{"formula": "rhombohedral HfTiO4", "sg": "R-3m, no. 166", "measured": "HfTiO4 (orthorhombic alpha-PbO2 type, disordered, Pbcn): formation enthalpy -2034 kJ/mol, or -3.513 eV/atom (powder, 298 K, oxide-melt solution calorimetry with tabulated oxide enthalpies)", "xc": "DFT-PBE", "remark": "doubtful: it includes the strain energy of another functional's geometry", "ΔEf [eV per atom]": -3.13}
{"formula": "cubic Ga2PAs", "sg": "F-43m, no. 216", "xc": "r2SCAN+D3(BJ)", "remark": "doubtful: it includes the strain energy of another functional's geometry", "ΔEf [eV per atom]": -0.46}
{"formula": "perovskite KMgF3", "xc": "DFT-PBEsol", "ΔEf [eV per atom]": -3.29}
{"formula": "orthorhombic SrCdOTe", "sg": "Cmcm, no. 63", "xc": "rev-vdW-DF2", "ΔEf [eV per atom]": -1.38}
{"formula": "orthorhombic SrCr2O4", "sg": "Pmn21, no. 31", "xc": "PBE+U", "ΔEf [eV per atom]": -2.67}
{"formula": "TaSbSe5", "sg": "P2/m", "xc": "DFT-PBEsol", "ΔEf [eV per atom]": -0.11}
{"formula": "tetragonal ZrTiS4", "sg": "P-4m2, no. 115", "xc": "DFT-PBE", "ΔEf [eV per atom]": -1.31}
{"formula": "MgCdSn4O6", "sg": "P3m1", "xc": "revPBE", "ΔEf [eV per atom]": -1.07}